Simulation summary

Calculations on LaCN2F (space group P21/m) with SCAN+rVV10 yield an average volume per atom of 13.2 A^3/atom. Calculations on TiMoGeC3 (space group P3m1) (+0.8% biaxial strain in the (0001) plane) with DFT-HSE06 yield an average volume per atom of 12.6 A^3/atom. Calculations on HfAuAg2 (space group I4/mmm) with rSCAN yield an average volume per atom of 17.9 A^3/atom. With DFT-r2SCAN, we obtain for CrIn2SbO8 (space group Cmmm) an average volume per atom of 11.7 A^3/atom. With vdW-DF2, we obtain for KSrBi (space group F-43m) an average volume per atom of 47.3 A^3/atom. With DFT-HSE06, we obtain for Ti3MoSi2 (space group Fmm2) (uniaxial [010] strain of -1%) an average volume per atom of 14.8 A^3/atom. Calculations on wurtzite boron monophosphide with PBEsol+D3 yield an average volume per atom of 11.5 A^3/atom. As measured, BP (F-43m) has a volume of 11.68 Å³/atom (diffraction). With DFT-PBEsol, we obtain for Ga3Al2P3N2 (space group R3m) an average volume per atom of 16.3 A^3/atom. With optPBE-vdW, we obtain for BaAgGaGe2 (space group I-4m2) an average volume per atom of 23.9 A^3/atom. With DFT-HSE06, we obtain for Pb2ZrTiO6 (space group Cm) (-1.5% biaxial strain in the (010) plane) an average volume per atom of 13.5 A^3/atom. Calculations on ScMn2Si2 (space group I4/mmm) with PET-OMat-S (machine-learned potential) yield an average volume per atom of 14.6 A^3/atom. Calculations on In4AlGaN6 (space group Pm) (uniaxial [100] strain of +1%) with DFT-PBEsol yield an average volume per atom of 13.9 A^3/atom. Calculations on ordered Ge0.25Si0.75C (space group P-4m2) (uniaxial [001] strain of +3%) with GFN1-xTB (tight binding) yield an average volume per atom of 11.7 A^3/atom. With DFT-r2SCAN, we obtain for B1 lanthanum monophosphide an average volume per atom of 27.9 A^3/atom. When it is measured, the volume is 27.34 Å³/atom (diffraction). Calculations on KClF (space group I4/mmm) with PET-MAD-S 1.6 (machine-learned potential) yield an average volume per atom of 21.9 A^3/atom. With DFT-HSE06, we obtain for Cd4SeSPo2 (space group I-4) an average volume per atom of 32.3 A^3/atom. Calculations on RbNaPdC2 (space group P3m1) with DFT-PBEsol yield an average volume per atom of 22.7 A^3/atom. Calculations on CdSb2 (space group I4_122) with DFT-r2SCAN yield an average volume per atom of 32.1 A^3/atom. Calculations on H5NCl2 (space group Imm2) (under 4 GPa) with r²SCAN+D3(BJ) yield an average volume per atom of 11.6 A^3/atom. Calculations on cotunnite-type strontium dihydride with DFT (LDA) yield an average volume per atom of 13.8 A^3/atom. Measurements on it find a volume of 14.93 Å³/atom (293 K, diffraction). Calculations on Ba3Zn3SbAs2H3 (space group R3) with PBEsol+D3(BJ) yield an average volume per atom of 19.8 A^3/atom. Calculations on Al2B6N5P3 (space group P3m1) with DFT-PBEsol yield an average volume per atom of 9.2 A^3/atom. With DFT-PBEsol, we obtain for KNa2As (space group Immm) an average volume per atom of 24.6 A^3/atom. Calculations on BiSbIn2S6 (space group Pm) with DFT-r2SCAN yield an average volume per atom of 25.5 A^3/atom.